Task: estimate the MACE-MPA-0+D3(BJ) (machine-learned potential) result for monoclinic PbHgBr₂I₂ in C2/m, No. 12.
Answer: volume 35 Å³ per atom

Q: What does r²SCAN+SOC give for tetragonal CuHg₂AlSe₄ in I4̄2m, No. 121?
A: The volume is 25 Å³ per atom.

Q: What does TPSS give for tetragonal Ag₂AuTlTiTe₄ in P4̄2m, No. 111?
A: The volume is 34 Å³ per atom.

Q: What does hybrid DFT (HSE06) give for rhombohedral V₂Mo₃ in R3̄m, No. 166?
A: The volume is 14 Å³ per atom.

Task: estimate the PET-OMAD-S (machine-learned potential) result for BeS in P42/mnm.
Answer: volume 15 Å³ per atom

Task: estimate the PET-OMAD-S (machine-learned potential) result for Ca2Co2BSi in Immm (-3% biaxial strain in the (100) plane).
Answer: volume 17 Å³ per atom

Task: estimate the HSE06+D3(BJ) result for trigonal Hf₂TaSe₄Te₂ in P3m1, No. 156.
Answer: volume 24 Å³ per atom

Q: What does PET-OMAD-S (machine-learned potential) give for orthorhombic In₂AlSb₃ in Cmc2₁, No. 36?
A: The volume is 33 Å³ per atom.

Q: What does DFT-PBEsol give for orthorhombic TaMo₅ in Cmmm, No. 65?
A: The volume is 16 Å³ per atom.

Q: What does rVV10 give for rhombohedral Pb₂Se₃ in R3̄m, No. 166?
A: The volume is 29 Å³ per atom.

Task: estimate the MACE-MPA-0 (machine-learned potential) result for Ta2Ge in I4/mcm.
Answer: volume 17 Å³ per atom

Measurements on TiIr (P4/mmm) find a volume of 15.21 Å³/atom (diffraction).
Q: What does HISS give for tetragonal TiIr?
A: The volume is 15 Å³ per atom.

Task: estimate the DFT-PBEsol result for tetragonal CsRbH₂Cl₄ in I422, No. 97.
Answer: volume 28 Å³ per atom

Task: estimate the DFT (r2SCAN) result for orthorhombic Hf₃V₂In in Cmmm, No. 65.
Answer: volume 20 Å³ per atom

Task: estimate the r²SCAN+D3(BJ)-ATM+SOC result for tetragonal Cs₂SnCl₄I₂ in I4/mmm, No. 139.
Answer: volume 36 Å³ per atom

Q: What does r²SCAN+D3(BJ) give for ZrSn2Se4Te2 in P3m1?
A: The volume is 28 Å³ per atom.